compound; symmetry; case; functional; remark; net magnetic moment μ [μB/atom]; observed
CuF3Na; Pnma; -; DFT-LDA; -; 0.00; -
Fe4Zn3; -; (001)-oriented film, about 10 Å thick ({100} on the underlying cubic axes); DFT-LDA; -; 0.89; -
MnFeB2; Amm2; (010) surface, 8.7 Å film; DFT (r2SCAN); -; 1.14; -
B2C8CuN8; C2/m; 2D slab, 2 layers; SOGGA; -; 0.05; -
CoPt5; -; (110)-oriented film, about 8 Å thick ({100} on the underlying cubic axes); DFT (r2SCAN); -; 0.55; -
AlNi4; Imma; -; PBEsol+SOC; -; 0.10; -
CoCuNi2; I4/mmm; -; DFT-LDA; -; 0.65; -
Fe2Pt3V; -; (110)-oriented film, about 8 Å thick ({110} on the underlying tetragonal axes), with Mn for the outermost Fe; DFT (r2SCAN); doubtful; 1.39; -
LiRaFeF6; P312; -; EV93; -; 0.56; -
O6Si2V; C2/c; -; DFT (PBEsol); -; 0.11; -
Fe2NiPd; I4/mmm; -; rMS-RPBEl; -; 1.68; -
perovskite GdNiO3 (100) surface; Pnma; 8.2 Å film; DFT (r2SCAN); -; 1.60; -
NiO3Tl (001) surface; Pnma; 10.4 Å film; hybrid DFT (HSE06); -; 0.20; -
GeNiRh2; Fm-3m; -; DFT (r2SCAN); -; 0.32; saturation moment per atom = 0.1425 μB (4.2 K, magnetization)
Mn3Te8V; R-3m; 2D slab, 1 layer; rVV10; -; 0.82; -
CoFeMn2 (100) surface; I4/mmm; 5.2 Å film; DFT (r2SCAN); -; 2.92; -